First-principles data

Calculations on monoclinic Bi3SbTe6 (space group Cm) with PET-OMAD-S+D3(BJ) (machine-learned potential) yield a volume of 31.1 Å³ per atom.
Calculations on cubic CsRbSnI6 (space group F-43m) with DFT (PBE) yield an energy of formation of -1.03 eV per atom.
With DFT (PBEsol), we obtain for a monoclinic ordered Ge0.75Sn0.25(110) slab (space group C2/m) (8.0 Å film with H-terminated surfaces) an ionization potential of 4.70 eV.
Calculations on lead at the tin position (PbSn) (next to 4 Sn) in trigonal ordered Si0.5Sn0.5 (space group P3m1) (1 of 12 replaced) with DFT (PBEsol) yield a substitution energy of 0.50 eV.
With rVV10, we obtain for the neutral molybdenum self-interstitial (Mo_i) in hexagonal MoSeTe (space group P-6m2) (24-site supercell) a largest shift of a host atom of 1.130 Å.
With DFT (PBEsol), we obtain for the (110) surface of B2 RuZr (space group Pm-3m) (9.1 Å film) a work function of 4.34 eV.
With HSE06@PBE, we obtain for a zinc-blende aluminum arsenide(110) slab (12.0-Å-thick slab) an ionization potential of 5.74 eV. In the lab, AlAs (F-43m) shows an ionisation energy of 6 eV.
Calculations on a zinc-blende ZnS(110) slab (7.7-Å-thick slab) with HSE06@PBE yield a calculated band gap of 3.53 eV. In experiments on bulk ZnS (zincblende, F-43m), the band gap is 3.66 eV (300 K).
With DFT (PBE), we obtain for rhombohedral Li5Bi (space group R32) a lowest optical phonon at the zone centre (negative if imaginary) of 101.2 cm⁻¹.
Calculations on beta-MgCl2 (space group P-3m1) with PBE+D3(BJ) yield a volume of 22.1 Å³ per atom. Measurements on it find a volume of 22.68 Å³/atom (diffraction).
With DFT (PBEsol), we obtain for a neutral indium monovacancy (VIn) (next to 3 As and 1 Sb) in monoclinic ordered InP0.25As0.5Sb0.25 (space group Pm) (32-site supercell) a mean outward shift of the defect site's first shell of neighbours of -0.637 Å and a largest shift of a host atom of 2.250 Å.
With DFT (PBE), we obtain for an ε-tantalum nitride(10-10) slab (space group P-62m) (16.5-Å-thick slab) a density of states within about 0.2 eV of the Fermi level of 0.243 states/eV per atom.